Simulation summary

According to MACE-MPA-0 (machine-learned potential), ordered Si0.5Ge0.25Sn0.25 (No. 156) (at 2 GPa) (remark: without LO-TO splitting) has a top optical phonon of 413 cm⁻¹.

According to DFT (LDA), a free-standing 2D crystal of CoBr2 (remark: without LO-TO splitting) has a top optical phonon of 219 cm⁻¹.

According to PET-OMat-S (machine-learned potential), SnGeSi6 (P-42m) (remark: without LO-TO splitting) has a top optical phonon of 461 cm⁻¹.

At the DFT (LDA) level, ScAlN2 (P4/mmm) (+1.6% biaxial strain in the (110) plane) (remark: without LO-TO splitting) shows a top optical phonon of 620 cm⁻¹.

According to DFT-PBE, MgCdZnTe3 (No. 156) (-0.5% biaxial strain in the (0001) plane) (remark: without LO-TO splitting) has a top optical phonon of 257 cm⁻¹.

According to DFT-PBEsol, a free-standing 2D crystal of ZnAl2S4 (remark: without LO-TO splitting) has a top optical phonon of 578 cm⁻¹.

According to SevenNet-l3i5 (machine-learned potential), Cs2LiOs2O6 (No. 148) (remark: doubtful: it relaxed to a cell whose proportions differ from the given one's by over 8%; without LO-TO splitting) has a top optical phonon of 563 cm⁻¹.

According to DFT-r2SCAN, Na2MgC2O6 (R-3) (at 7.5 GPa) (remark: without LO-TO splitting) has a top optical phonon of 1490 cm⁻¹.

At the PET-MAD-S 1.6+D3(BJ) (machine-learned potential) level, ordered Ga0.25Al0.75N (No. 156) (+1.6% uniaxial strain along [0001]) (remark: without LO-TO splitting) shows a top optical phonon of 814 cm⁻¹.

At the SevenNet-l3i5 (machine-learned potential) level, AlB5P6 (Cm) (remark: without LO-TO splitting) shows a top optical phonon of 748 cm⁻¹.

At the DFT-PBE level, LaSc2N3 (No. 164) (remark: without LO-TO splitting) shows a top optical phonon of 564 cm⁻¹.

According to MACE-MPA-0 (machine-learned potential), HfPtSi (No. 216) (remark: without LO-TO splitting) has a top optical phonon of 274 cm⁻¹.

According to PET-OMat-S+D3(BJ) (machine-learned potential), In2Ga2SSe3 (No. 156) (remark: without LO-TO splitting) has a top optical phonon of 288 cm⁻¹.

According to DFT-PBEsol, CuAu-I-type GaAs0.5Sb0.5 (remark: without LO-TO splitting) has a top optical phonon of 236 cm⁻¹.

At the DFT-PBEsol level, L21 MnPd2Ge (remark: without LO-TO splitting) shows a top optical phonon of 207 cm⁻¹.

According to DFT-r2SCAN, a sheet of As2Se3 (remark: doubtful: it relaxed to a cell whose proportions differ from the given one's by over 8%; without LO-TO splitting) has a top optical phonon of 291 cm⁻¹.

According to DFT-r2SCAN, a free-standing 2D crystal of SbI3 (+0.8% biaxial strain in its plane) (remark: without LO-TO splitting) has a top optical phonon of 177 cm⁻¹.

According to GFN1-xTB (tight binding), NbW2ReS8 (Pmm2) (remark: doubtful: it relaxed to a cell whose proportions differ from the given one's by over 8%; without LO-TO splitting) has a top optical phonon of 404 cm⁻¹.

At the DFT-PBE level, InScNP (No. 156) (+2.25% biaxial strain in the (0001) plane) (remark: without LO-TO splitting) shows a top optical phonon of 461 cm⁻¹.

At the DFT-PBE level, ordered CdS0.5Se0.5 (No. 115) (-2% uniaxial strain along [100]) (remark: without LO-TO splitting) shows a top optical phonon of 241 cm⁻¹.

At the PET-OMat-S (machine-learned potential) level, HfMoN2 (No. 187) (remark: without LO-TO splitting) shows a top optical phonon of 578 cm⁻¹.

According to DFT (LDA), h-BN (P63/mmc) (remark: without LO-TO splitting) has a top optical phonon of 1398 cm⁻¹. Experiment gives it a highest zone-centre phonon of 1367 cm⁻¹ (hexagonal, AA' stacking, infrared spectroscopy).

According to DFT-PBE, Mg2HfZrO6 (No. 123) (remark: without LO-TO splitting) has a top optical phonon of 835 cm⁻¹.

At the DFT-PBEsol level, CuAu-ordered InGaP2 (P-4m2) (-0.75% uniaxial strain along [110]) (remark: without LO-TO splitting) shows a top optical phonon of 339 cm⁻¹. Measurements on unstrained InGaP2 (alloy, F-43m) find a highest zone-centre phonon of 372 cm⁻¹ (infrared transmission).